Simulation summary

Calculations on monoclinic Au2LiNaF8 (C2/m) (+3.6% biaxial strain in the (001) plane) with GLLB-SC yield a computed band-gap energy of 4.15 eV.
With PBE0, we obtain for monoclinic Sn3Ge3Se2Te4 (Cm) (at 6 GPa) a computed band-gap energy of 0.50 eV.
With HSEsol, we obtain for rhombohedral HfIn3Sc3Se8 (R-3m) a computed band-gap energy of 0.50 eV.
Calculations on tetragonal AlGa2N3 (I-4m2) (-1.5% biaxial strain in the (110) plane) with DD-RSH-CAM yield a computed band-gap energy of 4.39 eV. In experiments on AlGa2N3 (alloy, P63mc), the band gap is 4.09 eV (film, photoluminescence peak).
Calculations on trigonal CaSrLi2Sb2 (P-3m1) with QSGW yield a computed band-gap energy of 1.49 eV.
With revTPSS, we obtain for orthorhombic Ru2MoNb3 (Cmmm) a computed band-gap energy of 0.00 eV.
With r2SCAN+D3(BJ), we obtain for Al2Te5 (Cmc21) a computed band-gap energy of 1.34 eV.
Calculations on Ag2Te2Se (C2/m) (+1.2% shear strain between [100] and [010]) with DFT-HSE06 yield a computed band-gap energy of 0.00 eV.
Calculations on Ni3Pd (I4/mmm) (on the lattice of Pt3Pd) with DFT-HSE06 yield a computed band-gap energy of 0.00 eV.
With HSEsol, we obtain for orthorhombic YNaSeTe (I2_12_12_1) (-1.6% biaxial strain in the (001) plane) a computed band-gap energy of 3.15 eV.
With OFR2, we obtain for hexagonal NbTe (P-6m2) a computed band-gap energy of 0.00 eV.
Calculations on orthorhombic ZnMgO2 (Pmn2_1) (-0.8% biaxial strain in the (001) plane) with DD-r2SCANH yield a computed band-gap energy of 4.72 eV. Experiment gives ZnMgO2 (alloy, P63mc) a band gap of 4.5 eV (film).
With M05-2X, we obtain for CuAgHgSnS4 (I-4) a computed band-gap energy of 3.20 eV.
Calculations on MgS (F-43m) with DFT (LDA) yield a computed band-gap energy of 3.38 eV.
Calculations on WRu5Al4 (P4/mmm) with DFT-r2SCAN yield a computed band-gap energy of 0.00 eV.
Calculations on rhombohedral Sn4SSeTe2 (R3m) (+1.2% biaxial strain in the (11-20) plane) with DFT-HSE06 yield a computed band-gap energy of 0.35 eV.
With DFT-PBEsol, we obtain for double perovskite TaAlSr2O6 (at 10 GPa) a computed band-gap energy of 3.64 eV.
Calculations on tetragonal ZrScN2 (P4/mmm) (-1.5% uniaxial strain along [110]) with DFT-HSE06 yield a computed band-gap energy of 0.00 eV.
With DFT-HSE06, we obtain for monoclinic ScTeSe (Cm) a computed band-gap energy of 0.46 eV.
With DFT-HSE06, we obtain for trigonal Al5GaN6 (P31m) a computed band-gap energy of 5.19 eV.
With RS-DDH, we obtain for tetragonal Al2SrS4 (I422) a computed band-gap energy of 5.58 eV.
With B3PW91, we obtain for rhombohedral AlInN2 (R3m) (+3% biaxial strain in the (10-10) plane) a computed band-gap energy of 1.89 eV. Measurements on Al0.5In0.5N (alloy, wurtzite, P63mc) find an optical gap of 2.56 eV (film, sputtered on sapphire, degenerate n-type 10^20-10^21 cm-3, Burstein-Moss shifted).
Calculations on tetragonal Al2InN3 (I-4m2) (at 5 GPa) with DFT-HSE06 yield a computed band-gap energy of 3.10 eV.
Calculations on cubic NiY (Pm-3m) with r2SCAN+rVV10 yield a computed band-gap energy of 0.00 eV.
Calculations on Cd5STe4 (R3m) with HSE03+SOC yield a computed band-gap energy of 0.66 eV.
Calculations on Ca4AsSeSCl (I-4m2) (+0.5% uniaxial strain along [100]) with DFT-HSE06 yield a computed band-gap energy of 2.25 eV.
Calculations on cubic SnIrTiLi (F-43m) with WC yield a computed band-gap energy of 0.96 eV.
Calculations on trigonal Ba2SH2 (P-3m1) (at 8 GPa) with DFT-HSE06 yield a computed band-gap energy of 3.04 eV.
With HSE06+D3(BJ), we obtain for monoclinic Mo3SSe4Te (Cm) (-1.2% biaxial strain in the (100) plane) a computed band-gap energy of 1.32 eV.
With DFT-HSE06, we obtain for Mg2In (P-62m) a computed band-gap energy of 0.00 eV. In experiments on it, the band gap is 0 eV (a metal, no gap).
Calculations on 2H-MoTe2 (P6_3/mmc) (+2% uniaxial strain along [0001], other dimensions held) with DFT-HSE06 yield a computed band-gap energy of 1.28 eV. When unstrained MoTe2 (2H, P63/mmc) is measured, the band gap is 0.88 eV (300 K, infrared measurement at ambient conditions).
Calculations on orthorhombic Ni5Mo (Cmmm) (at 2 GPa) with DFT-HSE06 yield a computed band-gap energy of 0.00 eV.